First-principles data

formula, space group, case, method, volume [A^3/atom], experiment
SrFeIrO6, P312, -, HSE06 hybrid DFT, 13.1, -
CoNiSi, Pnma, -, r2SCAN meta-GGA, 10.6, -
InGe2SbTe5, P3m1, -, r²SCAN+rVV10, 29.7, -
Fe3Al2Ge, P-3m1, non-spin-polarized, r²SCAN+rVV10, 11.3, -
Ba6SnO2, C2/m, -, r²SCAN+rVV10, 41.0, -
Pa2Os6B, Fm-3m, -, r²SCAN+rVV10, 15.4, -
Y2Se3, Ia-3, -, HSE06 hybrid DFT, 29.0, -
Rb3SnO3(NH2), P-1, -, r2SCAN meta-GGA, 18.0, -
SrAu2Zn4, Pnma, -, r2SCAN meta-GGA, 18.3, -
PbZrO4, P2/c, -, r2SCAN meta-GGA, 13.1, -
Sc2Zr4N3, P42/mnm, -, r2SCAN meta-GGA, 15.9, -
Zr3NiGa3, C2/m, -, r2SCAN meta-GGA, 17.8, -
In4Te3, Pnnm, -, r2SCAN meta-GGA, 33.2, volume = 31.62 Å³/atom (diffraction)
LaAu2In3, C2/m, -, r2SCAN meta-GGA, 24.2, -
Th3CoCd3, Fd-3m, -, r2SCAN meta-GGA, 25.4, -
Bi8Te3, R-3m, -, r²SCAN+rVV10, 35.0, -